CaGe<sub>3</sub>Se<sub>4</sub> [#146] / DFT-HSE06 / volume: 25.6 Å³ per atom
rocksalt lanthanum nitride [#225] / r²SCAN+rVV10 / volume: 18.5 Å³ per atom [experimental value: volume 18.62 Å³/atom (diffraction)]
Ti<sub>2</sub>CaO<sub>2</sub>N<sub>2</sub> [#166] / rev-vdW-DF2 / volume: 12.4 Å³ per atom
WHg<sub>3</sub>O<sub>4</sub> [#15] / r²SCAN+U / volume: 18.0 Å³ per atom
Hf2TiNb3O9N3 [P21] / DFT-HSE06 / volume: 11.4 Å³ per atom
ZrBaCs<sub>3</sub>SbTe<sub>3</sub> [#14] / DFT-r2SCAN / volume: 51.0 Å³ per atom
ErWB4 [Pbam] / DFT-r2SCAN / volume: 10.4 Å³ per atom
ordered Cd<sub>0.5</sub>Zn<sub>0.5</sub>Sb<sub>2</sub> [#76] / DFT-r2SCAN / volume: 33.5 Å³ per atom
Mo<sub>4</sub>Nb<sub>2</sub>O<sub>17</sub> [#2] / DFT-r2SCAN / volume: 14.0 Å³ per atom
Ti<sub>2</sub>Ga<sub>2</sub>La<sub>8</sub>O<sub>19</sub> [#6] / DFT-HSE06 / volume: 15.9 Å³ per atom
eulytite-type bismuth germanate / DFT-HSE06 / volume: 15.7 Å³ per atom [experimental value: volume 15.22 Å³/atom (diffraction)]
Ni6Si2B [P-62m] / DFT-r2SCAN / volume: 10.0 Å³ per atom [experimental value: volume 10.38 Å³/atom (diffraction)]
V<sub>2</sub>CdMg<sub>2</sub>O<sub>8</sub> [#14] / r²SCANh / volume: 12.8 Å³ per atom
NaSi<sub>3</sub>As<sub>3</sub> [#36] / r²SCAN+rVV10 / volume: 23.6 Å³ per atom
NbUO<sub>5</sub> [#12] / DFT-r2SCAN / volume: 15.9 Å³ per atom
Zn8Zr7TiN16 [Pm] / DFT-r2SCAN / volume: 13.3 Å³ per atom